monoclinic tungsten tetrachloride [C2/m] by PET-OMATPES (a learned potential that was trained on r2SCAN), at its own relaxed structure and not DFT's => volume 24 Å³ per atom
alpha-strontium aluminate by optB86b-vdW => volume 14 Å³ per atom [experiment: volume = 13.71 Å³/atom (diffraction)]
matlockite-type BaClF [P4/nmm] by r2SCAN, at 300 K with vibrations => volume 24 Å³ per atom [experiment: volume = 23.25 Å³/atom (diffraction)]
cementite (iron carbide) [Pnma] by r2SCANh => volume 10 Å³ per atom [experiment: volume = 9.69 Å³/atom (260 K, diffraction)]
bixbyite indium(III) oxide [Ia-3] by PET-OMATPES (a learned potential that was trained on r2SCAN), at its own relaxed structure and not DFT's => volume 13 Å³ per atom [experiment: volume = 12.94 Å³/atom (diffraction)]
orthorhombic Cs2MgGe3Se8 [P2_12_12_1] by HSE => volume 34 Å³ per atom [experiment: volume = 30.95 Å³/atom (293 K, diffraction)]
CoTa2O6 [P42/mnm] by revPBE => volume 12 Å³ per atom [experiment: volume = 11.43 Å³/atom (diffraction)]
rock-salt YN [Fm-3m] by r2SCAN0 => volume 15 Å³ per atom [experiment: volume = 14.65 Å³/atom (diffraction)]
cubic Pd2ZrIn [Fm-3m] by r2SCAN+D4 => volume 18 Å³ per atom
triclinic Cs2In2(Te4O10)(TeO3)2 [P-1] by r2SCANh => volume 18 Å³ per atom [experiment: volume = 17.95 Å³/atom (298 K, diffraction)]
pyrite-type RuS2 [Pa-3] by LAK => volume 16 Å³ per atom [experiment: volume = 14.72 Å³/atom (diffraction)]
KInS2 [C2/c] by GGA-PBE => volume 29 Å³ per atom [experiment: volume = 27.91 Å³/atom (diffraction)]
CsYCdSe3 [Cmcm] by r²SCAN => volume 32 Å³ per atom [experiment: volume = 30.91 Å³/atom (153 K, diffraction)]
cubic lithia [Fm-3m] by BLYP => volume 8 Å³ per atom [experiment: volume = 8.19 Å³/atom (diffraction)]
orthorhombic BaGd2ZnO5 [Pnma] by r2SCAN+D3 => volume 14 Å³ per atom [experiment: volume = 14.34 Å³/atom (diffraction)]
delta-dinickel silicide by r2SCAN+D3 => volume 10 Å³ per atom [experiment: volume = 10.92 Å³/atom (diffraction)]